{"formula": "CdGa2GeSb4", "sg": "I-4, no. 82", "xc": "r2SCAN+rVV10", "volume [Å³ per atom]": 29.8}
{"formula": "RbKTa2O6", "sg": "R3m", "xc": "DFT-r2SCAN", "volume [Å³ per atom]": 13.0}
{"formula": "Ni4VO4(PO4)F2", "sg": "P2_1, no. 4", "xc": "r2SCAN+U", "volume [Å³ per atom]": 12.2}
{"formula": "CuTi2O5", "sg": "C2/c", "xc": "r2SCAN+U", "volume [Å³ per atom]": 10.6}
{"formula": "TaSi2P4", "sg": "R3m, no. 160", "xc": "optB86b-vdW", "volume [Å³ per atom]": 19.1}
{"formula": "NaAuO2", "sg": "Cmcm, no. 63", "xc": "DFT-r2SCAN", "volume [Å³ per atom]": 14.6}
{"formula": "BaGe2Sb2", "sg": "P4_2mc, no. 105", "xc": "DFT-r2SCAN", "volume [Å³ per atom]": 31.7}
{"formula": "ZnRh2Te4", "sg": "Fd-3m, no. 227", "xc": "r2SCAN+rVV10", "volume [Å³ per atom]": 24.9}
{"formula": "Ba5AuV3O12", "sg": "P6_3/m, no. 176", "xc": "r2SCAN+U", "volume [Å³ per atom]": 18.2}
{"formula": "SrTcO3", "sg": "Pnma, no. 62", "xc": "DFT-r2SCAN", "volume [Å³ per atom]": 12.4}
{"formula": "pseudobrookite-type Ti3O5", "xc": "r2SCAN+U", "volume [Å³ per atom]": 11.7, "experiment": "volume 10.77 Å³/atom (diffraction)"}
{"formula": "Zn2Ga10SiAs2Te13", "sg": "P1, no. 1", "xc": "DFT-r2SCAN", "volume [Å³ per atom]": 30.0}
{"formula": "Be2PO3N", "sg": "P2_1/m, no. 11", "xc": "DFT-r2SCAN", "volume [Å³ per atom]": 8.8}
{"formula": "Ca3YbVO5", "sg": "Cm, no. 8", "xc": "r2SCAN+U", "volume [Å³ per atom]": 13.0}
{"formula": "ThSeS", "sg": "F-43m, no. 216", "xc": "HSE06+D3", "volume [Å³ per atom]": 25.4}
{"formula": "KHf2Ni2BiSb2", "sg": "P3m1, no. 156", "xc": "DFT-r2SCAN", "volume [Å³ per atom]": 24.4}
{"formula": "rhombohedral LaWN3", "xc": "r2SCANh", "volume [Å³ per atom]": 12.9}
{"formula": "ZnSiAs2", "sg": "R3m, no. 160", "xc": "r2SCAN+rVV10", "volume [Å³ per atom]": 21.5}
{"formula": "tialite (Al2TiO5)", "xc": "DFT-HSE06", "volume [Å³ per atom]": 10.1}
{"formula": "Ga2GeB2O8", "sg": "P2_1/c, no. 14", "xc": "DFT-r2SCAN", "volume [Å³ per atom]": 9.0}
{"formula": "Cr2AlB2 MAB phase", "xc": "DFT-r2SCAN", "volume [Å³ per atom]": 9.4}
{"formula": "Li3Pd2", "sg": "R-3m, no. 166", "xc": "rev-vdW-DF2", "volume [Å³ per atom]": 13.7}
{"formula": "MgNiSi", "sg": "Pnma, no. 62", "xc": "DFT-r2SCAN", "volume [Å³ per atom]": 14.1}
{"formula": "Ag2BeSnS4", "sg": "I-4, no. 82", "xc": "DFT-r2SCAN", "volume [Å³ per atom]": 21.2}
{"formula": "mitrofanovite Pt3Te4", "xc": "vdW-DF-cx", "volume [Å³ per atom]": 23.3, "experiment": "volume 23.21 Å³/atom (diffraction)"}
{"formula": "GaSe", "sg": "P-3m1", "xc": "HSE06+D3", "volume [Å³ per atom]": 23.6, "experiment": "GaSe (P63/mmc): volume 24.24 Å³/atom (diffraction)"}
{"formula": "Mg2Ni2Al2O9", "sg": "P-3c1, no. 165", "xc": "DFT-r2SCAN", "volume [Å³ per atom]": 8.9}
{"formula": "MgSeS", "sg": "R3m", "xc": "HSE06+D3", "volume [Å³ per atom]": 21.5}
{"formula": "FeB-type MnB", "xc": "DFT-r2SCAN", "volume [Å³ per atom]": 8.3, "experiment": "volume 8.59 Å³/atom (300 K, diffraction)"}
{"formula": "K4BaU3O12", "sg": "Fmm2, no. 42", "xc": "r2SCAN+rVV10", "volume [Å³ per atom]": 18.3, "experiment": "K4BaU3O12 (Im-3m): volume 16.59 Å³/atom (diffraction)"}
{"formula": "Zr5Al2SiN", "sg": "Cc", "xc": "DFT-r2SCAN", "volume [Å³ per atom]": 17.9}
{"formula": "CoBe8Ga", "sg": "R-3m, no. 166", "xc": "DFT-r2SCAN", "volume [Å³ per atom]": 8.7}